| formula | symmetry | functional | remark | result | experiment |
|---|---|---|---|---|---|
| CoCuIn2 | P4/mmm | SevenNet-0 (machine-learned potential) | not the ground state; doubtful: it relaxed to a cell whose proportions differ from the given one's by over 8% | C44 31.57 GPa; VRH Poisson's ratio 0.422 | - |
| CsHgIBr2 | P4/mmm | PET-OMAD-S (machine-learned potential) | - | C44 8.83 GPa; VRH Poisson's ratio 0.309; speed of sound (longitudinal, polycrystalline) 2.658 km/s; polycrystalline transverse sound velocity 1.397 km/s; Debye characteristic temperature from elastic data 140.3 K | - |
| bismuth arsenide | R3m | DFT-PBEsol | - | C44 25.07 GPa | - |
| bcc chromium | - | AM05 | - | C44 115.3 GPa | C44 = 100 GPa (bcc) |
| In2PAs | R-3m | GFN1-xTB (tight binding) | - | C44 95.72 GPa; VRH Poisson's ratio 0.314; speed of sound (longitudinal, polycrystalline) 4.597 km/s; polycrystalline transverse sound velocity 2.393 km/s; Debye characteristic temperature from elastic data 295.6 K | - |
| ordered AlP₀.₆As₀.₄ | R3m | GFN1-xTB (tight binding) | - | C44 28.66 GPa | - |
| InGa₅Sc₂N₈ | P4̄2m | MACE-MPA-0 (machine-learned potential) | - | C44 76.86 GPa; VRH Poisson's ratio 0.298; speed of sound (longitudinal, polycrystalline) 6.219 km/s; polycrystalline transverse sound velocity 3.336 km/s; Debye characteristic temperature from elastic data 473.1 K | - |
| Ga2SeS | P-6m2 | PET-MAD-S 1.6+D3(BJ) (machine-learned potential) | - | C44 10.00 GPa; VRH Poisson's ratio 0.251 | - |
| CuAlTi2O6 | R3 | rigid-ion Morse (force field) | - | C44 54.67 GPa; VRH Poisson's ratio 0.313; speed of sound (longitudinal, polycrystalline) 7.744 km/s; polycrystalline transverse sound velocity 4.044 km/s; Debye characteristic temperature from elastic data 635.9 K | - |
| Zn2In2O5 | P63/mmc | SevenNet-0 (machine-learned potential) | - | C44 38.29 GPa; VRH Poisson's ratio 0.365; speed of sound (longitudinal, polycrystalline) 5.626 km/s; polycrystalline transverse sound velocity 2.597 km/s; Debye characteristic temperature from elastic data 365.9 K | - |
| Ru6Rh7Co | P3m1 | MACE-MPA-0 (machine-learned potential) | - | C44 130.1 GPa | - |
| hcp Co | P63/mmc | EAM (force field) | - | C44 92.73 GPa; VRH Poisson's ratio 0.294; speed of sound (longitudinal, polycrystalline) 6.033 km/s; polycrystalline transverse sound velocity 3.258 km/s; Debye characteristic temperature from elastic data 484.8 K | C44 = 75.3 GPa (hexagonal, single crystal, 298 K, adiabatic), Poisson's ratio = 0.32 (single crystal, Voigt-Reuss average of measured single-crystal constants), longitudinal speed of sound = 5.88 km/s (293 K), transverse speed of sound = 3000 m/s, Debye temperature = 445 K (hcp) |